Within DFT-PBEsol, Ni1 Pt1 (#166) (remark: doubtful) is found to have a ρ$_{0λ}$ averaged over transport directions of 5.001 10⁻¹⁶ Ω m² and a bulk resistivity × MFP, basal plane of 4.657 10⁻¹⁶ Ω m².
Al1 Ga2 In1 O8 Zn2 (#6) (-1.5% [100] uniaxial strain, lateral dimensions fixed) was studied in PET-OMat-S (machine-learned potential), where its ΔE vs. the undeformed cell equals 2.169 meV atom⁻¹ and its longitudinal stress in uniaxial tension (+) or compression (−) equals -4.119 GPa.
BaCaW2O8 (I-4) was studied in DFT-PBEsol, where its mean atomic volume equals 14.7 Å³ per atom.
Within DFT (LDA), Co2 Mn1 Pd1 (#99) (remark: doubtful: it relaxed to a cell whose proportions differ from the given one's by over 8%) is found to have a formation energy per atom of 0.11 eV atom⁻¹.
Cd1 Mo1 O6 Si1 (#149) was studied in vdW-DF-C09 (remark: doubtful), where its hole effective mass (harmonic mean over directions) equals 1.146 m_e.
NaLaSn2O6 (P4/mmm) was studied in TPSS (remark: doubtful: it includes the strain energy of another functional's geometry), where its formation energy per atom equals -2.21 eV atom⁻¹.
Within DFT (LDA), Al1 Ga1 N2 (#31) ((001) in-plane biaxial strain of +1.6%) is found to have a calculated energy gap of 2.67 eV.
Within SevenNet-l3i5 (machine-learned potential), O6 Sc1 Sn2 Ta1 (#123) is found to have a mean atomic volume of 13.6 Å³ per atom.
Within DFT-PBE, Ba2 Sb1 (#139) (+3.6% shear deformation between [110] and [001]) is found to have an avg. NN distance r$_{NN}$ of 3.579 Å, a shortest Sb–neighbor distance in the first coordination shell of 3.544 Å and a longest center-to-vertex distance in the Sb coordination polyhedron of 3.914 Å.
wurtzite AlSb (#186) ((0001) in-plane biaxial strain of +0.8%) was studied in DFT-PBEsol, where its min. optical phonon freq. at Γ (imag. as negative) equals 44.22 1/cm.
Zr4AgCu (C2/m) (+0.75% uniaxial strain along [010]) was studied in DFT-r2SCAN, where its density of electronic states g(E) within roughly 0.2 eV on either side of the Fermi level equals 0.607 states/eV per atom, its ΔE vs. the undeformed cell equals 0.372 meV atom⁻¹ and its longitudinal stress in uniaxial tension (+) or compression (−) equals 0.808 GPa.
Within DFT (LDA), Li1 N3 Si2 (#36) (+2.25% shear deformation between [100] and [001]) (remark: without LO-TO splitting) is found to have a highest optical phonon frequency at Γ of 1071 1/cm.
Within SevenNet-0 (machine-learned potential), Ba2RuTaO6 (Fm-3m) (remark: without LO-TO splitting) is found to have a highest optical phonon frequency at Γ of 730 1/cm.
wurtzite GaN (#186) ((0001) in-plane biaxial strain of +1.5%) was studied in PET-OMat-S (machine-learned potential), where its ΔE vs. the undeformed cell equals 6.697 meV atom⁻¹ and its average in-plane stress (σ$_{xx}$ + σ$_{yy}$)/2 (tensile > 0) equals 5.887 GPa.
Nb1 S8 V1 W2 (#25) was studied in DFT (LDA) (remark: doubtful), where its largest on-site spin moment equals 0.000 μB.
Within DFT-HSE06, Nb1 O4 V1 (#109) is found to have a largest on-site spin moment of 1.465 μB.
Experimentally, unstrained Mn1 S2 (Pa-3) has a volume of 18.76 Å³/atom (diffraction). Mn1 S2 (#227) (under uniaxial strain of +0.75% in the [111] direction) was studied in MACE-MPA-0 (machine-learned potential), where its mean atomic volume equals 18.8 Å³ per atom.
Cu2BiBr (P-6m2) was studied in DFT-r2SCAN, where its DOS at the Fermi level equals 0.296 states/eV per atom and its average electron speed at the Fermi level equals 5.926 10⁵ m/s.
Cr3 La2 Li2 O10 (#71) was studied in DFT-r2SCAN, where its magnetic moment per atom equals 0.35 μ_B/atom.
Within optB88-vdW, Mo1 S4 W1 (#187) ((0001)-plane biaxial strain: +2.25%, cell clamped out of plane) (remark: without LO-TO splitting) is found to have a highest optical phonon frequency at Γ of 440 1/cm.
Within BLYP, Cu3 Fe1 (#225) is found to have a magnetic moment per atom of 0.72 μ_B/atom.
La1 N2 Y1 (#166) was studied in DFT-PBE, where its mean atomic volume equals 16.6 Å³ per atom.
Within DFT (LDA), GeSiS2Se2 (C2) (+1% uniaxial strain along [001]) is found to have a min. optical phonon freq. at Γ (imag. as negative) of 58.44 1/cm, an average high-frequency dielectric constant of 7.101 and a polarization-averaged long-wavelength refractive index of 2.665.
S1 Se2 Sn3 (#164) (at the lattice parameters of Pb$_{3}$SSe$_{2}$) was studied in CHGNet 0.3.0 (machine-learned potential) (remark: without LO-TO splitting), where its highest optical phonon frequency at Γ equals 157 1/cm.